Calculated properties

Task: estimate the DFT (PBEsol) result for cubic perovskite CdTiO<sub>3</sub>.
Answer: volume 11.3 Å³ per atom
As measured, it has a volume of 10.55 Å³/atom (diffraction).

Task: estimate the PET-OMat-S (machine-learned potential) result for HfGeSi (F222).
Answer: energy of formation -0.44 eV per atom

Q: What does LAK give for YScTaNbO8 (P2) (-3.6% uniaxial strain along [001])?
A: The hole mass (harmonic mean over directions) is 1.899 m_e.

Task: estimate the PET-MAD-S 1.6 (machine-learned potential) result for HfSiC2 (P63mc).
Answer: energy of formation -0.14 eV per atom